First-principles data

Formula	Symmetry	Case	experiment	Functional	Remark	Result
SrAl<sub>4</sub>O<sub>7</sub> (001) surface	C2/c, no. 15	top layer O, then O and O	-	r2SCAN meta-GGA	-	surface energy σ 1.43 J/m^2
cubic perovskite KMnF<sub>3</sub> (210) surface	-	top layer KF, then MnF<sub>2</sub>, from the bulk band edges	-	r²SCAN+U	-	conduction band minimum below the vacuum level 0.47 eV
ordered Cd<sub>0.5</sub>Zn<sub>0.5</sub>Se	P3m1, no. 156	Cd<sub>i</sub> defect	-	r²SCAN+rVV10 with HSE06 band edges	further charges may be stable	charge-state transition level (+2/0) referenced to the VBM 1.55 eV; charge-state transition level (+2/0) under the CBM 0.21 eV
Cu<sub>2</sub>MgSiSe<sub>4</sub>	Pmn2<sub>1</sub>, no. 31	Al<sub>Mg</sub> defect	-	r²SCAN with HSE06 band edges	-	free-to-bound emission linewidth at room temperature (hole capture in charge state 0) 0.26 eV
β-Ga<sub>2</sub>O<sub>3</sub>	-	(C<sub>O</sub> + C<sub>O</sub>) complex	-	PBE0	C_O–C_O(+6) may not be converged; C_O–C_O(+4) may not be converged; the host may rearrange around C_O–C_O(+4); the host may rearrange around C_O–C_O(+6)	charge-state transition level (+6/+4) referenced to the VBM 1.01 eV
SiC	F-43m	Ti migration by the interstitial mechanism, 3C, charge +4	-	r2SCAN meta-GGA	-	migration barrier for 3D percolation 3.50 eV
ordered Mg<sub>0.25</sub>Zn<sub>0.75</sub>S	I-42m, no. 121	Zn<sub>S</sub> defect, growth conditions giving the lowest defect formation energy	-	r²SCAN with HSE06 band edges	-	E<sub>form</sub> at the VBM (q = +2) -0.80 eV; E<sub>form</sub> at the VBM (q = +1) 1.09 eV; E<sub>form</sub> at the VBM (q = 0) 3.19 eV; E<sub>form</sub> at the VBM (q = -1) 6.26 eV; E<sub>form</sub> at the VBM (q = -2) 10.07 eV
Sr4Sn3O10	I4/mmm	(102) surface, ending in SnO2 over SrO, SrO, SnO2 and SrO	-	r2SCAN meta-GGA	-	outward shift δz of outer Sn atoms with respect to mid-slab -0.08 Å
LiZn(CO3)(OH)	Pmn21	(100) surface, ending in LiZn(CO3)(OH) over LiZn(CO3)(OH), from the bulk band edges	-	HSE06 hybrid DFT	-	conduction band minimum below the vacuum level 1.86 eV
BaY<sub>2</sub>O<sub>4</sub>	Pnma, no. 62	Ba<sub>Y</sub> defect, 4c lattice site at (0.07, 0.25, 0.39) in reduced coordinates	-	r²SCAN with HSE06 band edges	further charges may be stable	charge-state transition level (0/-1) referenced to the VBM 1.07 eV; charge-state transition level (0/-1) under the CBM 3.77 eV
CuHgSeBr	Pmma, no. 51	V<sub>Cu</sub> defect	-	DD-RSH-CAM	further charges may be stable	charge-state transition level (0/-1) referenced to the VBM 1.13 eV; charge-state transition level (0/-1) under the CBM 1.42 eV
MgNb<sub>2</sub>O<sub>6</sub> (010) surface	Pbcn, no. 60	top layer 6 O, then Mg, from the bulk band edges	-	r2SCAN meta-GGA	-	conduction band minimum below the vacuum level 3.67 eV
LiPu3Br8	R-3m	-	-	r²SCAN+rVV10	-	ΔH<sub>f</sub> -1.84 eV per atom
Ca<sub>2</sub>Sb<sub>2</sub>S<sub>5</sub>	P2<sub>1</sub>/c, no. 14	Te<sub>Sb</sub> defect, 4e site (0.38, 0.66, 0.95)	-	r²SCAN+rVV10 with HSE06 band edges	further charges may be stable	charge-state transition level (+1/-1) referenced to the VBM 1.19 eV; charge-state transition level (+1/-1) under the CBM 0.96 eV; charge-state transition level (-1/-3) referenced to the VBM 1.54 eV; charge-state transition level (-1/-3) under the CBM 0.60 eV
Ca<sub>2</sub>BiGaO<sub>6</sub>	P2<sub>1</sub>/c, no. 14	V<sub>O</sub> defect, 4e site (0.26, 0.7, 0.05)	-	r²SCAN with HSE06 band edges	further charges may be stable	number of unpaired spins in charge state +2 0.00; number of unpaired spins in charge state +1 1; number of unpaired spins in charge state 0 0.00
Cd<sub>x</sub>Mg<sub>1−x</sub>GeAs<sub>2</sub> (x = 0.25)	I-42d, no. 122	chemically disordered alloy	-	HSE06 hybrid DFT	-	bandgap to the lowest conduction state at the zone-edge wave vector (0.5, 0.5, 0) 1.67 eV
InAsS<sub>3</sub>	Cmc2<sub>1</sub>, no. 36	S<sub>i</sub> defect	-	r²SCAN+rVV10 with HSE06 band edges	-	charge-state transition level (+2/0) referenced to the VBM 0.50 eV; charge-state transition level (+2/0) under the CBM 0.99 eV; charge-state transition level (0/-2) referenced to the VBM 1.48 eV; charge-state transition level (0/-2) under the CBM 0.02 eV
ScPdGa	Pnma, no. 62	neutral V<sub>Pd</sub> defect, Pd-rich chemical potentials	-	r2SCAN meta-GGA	-	formation energy E<sub>f</sub> 2.43 eV
monoclinic HfO2	P21/c	F on O's site next to Sr on Hf's site	-	HSE06 hybrid DFT	at or just beyond a band edge in HSE06	charge-state transition level (-1/-2) referenced to the VBM 5.76 eV; charge-state transition level (-1/-2) under the CBM -0.07 eV
orthorhombic perovskite ScAlO<sub>3</sub>	-	Cl<sub>O</sub> defect, 4c lattice site at (0.46, 0.25, 0.62) in reduced coordinates	-	r²SCAN with HSE06 band edges	further charges may be stable	number of unpaired spins in charge state +1 0.00; number of unpaired spins in charge state 0 1
BaSr2As2	P-3m1	interstitial Sr, in the growth that favours it most	-	r²SCAN+rVV10 with HSE06 band edges	further charges may be stable	E<sub>form</sub> at the VBM (q = +2) -1.53 eV; E<sub>form</sub> at the VBM (q = +1) 0.32 eV; E<sub>form</sub> at the VBM (q = 0) 2.30 eV
ZnGeO<sub>3</sub> ilmenite	-	N<sub>O</sub> defect	-	r²SCAN with HSE06 band edges	-	zero-phonon energy for hole capture at a centre of charge -1 2.39 eV; Franck–Condon shift for hole capture at charge -1 0.93 eV; mean phonon energy of the q → q + 1 hole-capture transition with q = -1 53 meV; Huang–Rhys factor S (lower bound, hole capture, q = -1) 17.6; classical NMP hole-capture barrier (initial charge state -1) 0.57 eV; PL band maximum ħω_max for radiative capture of a VBM hole in charge state -1 1.46 eV
SrIn<sub>2</sub>S<sub>4</sub>	Fddd, no. 70	In<sub>Sr</sub> defect, 16f site at (0.12, 0.37, 0.12)	-	r²SCAN+rVV10 with HSE06 band edges	-	PL band width W(300 K) for electron capture by the +1 state 0.40 eV
YCo<sub>3</sub>O<sub>6</sub> (010) surface	C2/m, no. 12	top layer CoO<sub>2</sub>, then YCoO<sub>2</sub>	-	r²SCAN+U	-	surface energy σ 1.89 J/m^2
Ba<sub>x</sub>Sr<sub>1−x</sub>MoO<sub>4</sub> (x = 0.5)	I4<sub>1</sub>/a, no. 88	chemically disordered alloy	Ba0.5Sr0.5MoO4 (alloy, I41/a): band gap 4.71 eV (nanostructure, UV-visible absorption)	HSE06 hybrid DFT	-	bandgap calculated with spin–orbit coupling (SOC) 5.41 eV; theoretical band gap bowing parameter 0.03 eV
TaH<sub>2</sub> (110) surface	Fm-3m, no. 225	top layer TaH<sub>2</sub>, then TaH<sub>2</sub>	-	r2SCAN meta-GGA	-	outward shift δz of outer Ta atoms with respect to mid-slab -0.28 Å; outward shift δz of outer H atoms with respect to mid-slab 0.15 Å
tilasite (CaMg(AsO<sub>4</sub>)F)	-	Cl<sub>O</sub> defect, 8f site at (0.18, 0.44, 0.92)	-	r²SCAN with HSE06 band edges	-	free-to-bound emission linewidth at room temperature (hole capture in charge state -1) 0.76 eV
EuSn<sub>3</sub> (110) surface	Pm-3m, no. 221	top layer EuSn, then 2 Sn	-	r2SCAN meta-GGA	-	E<sub>vac</sub> − E<sub>F</sub> 3.20 eV
BeCdSi<sub>2</sub>P<sub>4</sub>	I-4, no. 82	P<sub>Si</sub> defect, defect at 2d (0, 0.5, 0.75), synthesis conditions under which it forms most readily	-	r²SCAN with HSE06 band edges	further charges may be stable	E<sub>form</sub> at the VBM (q = +1) -0.41 eV; E<sub>form</sub> at the VBM (q = -1) 3.35 eV; E<sub>form</sub> at the VBM (q = -2) 5.99 eV
VH<sub>2</sub> (110) surface	I4/mmm, no. 139	top layer half a plane of V, then 2 H	-	r2SCAN meta-GGA	-	outward shift δz of outer V atoms with respect to mid-slab -0.71 Å
Ba3(PO4)2	R-3m	Ba vacancy, site 6c at 0 0 0.21, in the growth that favours it most	-	r²SCAN with HSE06 band edges	-	E<sub>form</sub> at the VBM (q = -1) 3.38 eV; E<sub>form</sub> at the VBM (q = -2) 5.00 eV
LiGaO2	Pna21	(010) surface, ending in LiGaO2 over LiGaO2	-	r2SCAN meta-GGA	-	outward shift δz of outer O atoms with respect to mid-slab -0.05 Å; outward shift δz of outer Li atoms with respect to mid-slab -0.02 Å; outward shift δz of outer Ga atoms with respect to mid-slab -0.33 Å